Computed values

Compound  Symmetry  Functional  Formation enthalpy [eV per atom]  expt.
NaPS3  C222_1  r2SCAN  -0.7  -
Ba3N2(CN2)2  C2/m  r²SCANh  -0.8  -
nickel oxide (Ni3O4)  Cmmm  PBE+U  -1.0  -
cobalt sulfide (Co3S4)  P-3m1  r2SCAN  -0.4  Co3S4 (Fd-3m): formation enthalpy = -360 kJ/mol (298 K, thermochemical tables)
sodium lutetium selenide (NaLuSe2)  R-3m  r2SCAN  -1.9  -
InSb2Se3  P-3m1  r²SCAN+rVV10  -0.4  -
intermetallic Gd5Ni3  P6_3/mcm  PBE  -0.3  -
barium lanthanum aluminum oxide (BaLaAlO4)  I4mm  r2SCAN  -3.3  -
chromium manganese carbide (CrMn2C)  Pnma  PBE  -0.1  -
Li4Mo3O8  R3m  PBE  -2.0  -
calcium zinc sulfide (CaZnS2)  P6_3mc  r2SCAN  -1.6  -
intermetallic Li3La3Tl2In  P-6  r2SCAN  -0.4  -
intermetallic Fe2CoPt  P4/mmm  r²SCAN+rVV10  -0.2  -
radium cadmium arsenide (RaCd2As2)  I4/mmm  HSEsol  -0.7  -
hafnium iridium germanide (HfIrGe)  P-62m  PBEsol  -0.9  -
Si7C  I-42m  PBE  0.1  -
intermetallic Nb6Co8Be8Al7  Fm-3m  PBEsol  -0.4  -
CuAlSiSe4  I-4  HSE06  -0.7  -
intermetallic HfNiIr2  Cmcm  r2SCAN  -0.7  -
lithium vanadium nitride (LiVN2)  P4/nmm  r2SCAN  -1.0  -
ZnPt(CN)2  Cmc2_1  r2SCAN  0.1  -
K2Ni(CO3)2  C2/m  PBE  -1.5  -
francium tin arsenide (Fr2SnAs2)  Ibam  r2SCAN  -0.5  -
KMgAlF6  Imma  PBE  -3.4  -
iron carbide (Fe2C)  P4_2/mnm  PBE  0.1  Fe2C (phase not stated): formation enthalpy = 20.6 kJ/mol (298 K)
potassium sodium yttrium selenide (KNaY2Se4)  R-3m  r²SCAN+rVV10  -2.0  -
potassium manganese fluoride (K2MnF4)  I4/mmm  r²SCAN+U+rVV10  -3.0  -
manganese cobalt silicide (MnCoSi2)  P2_1  r²SCAN+rVV10  -0.4  -
strontium palladium tungsten oxide (Sr2PdWO6)  P2_1/c  r²SCAN+rVV10  -2.5  -
Tl2BiF5  P21/m  r2SCAN  -2.2  -
KSbO  P2_1/m  vdW-DF3-opt2  -1.2  -
sodium lithium tantalum oxide (NaLiTa2O6)  I4/mmm  r2SCAN  -2.9  -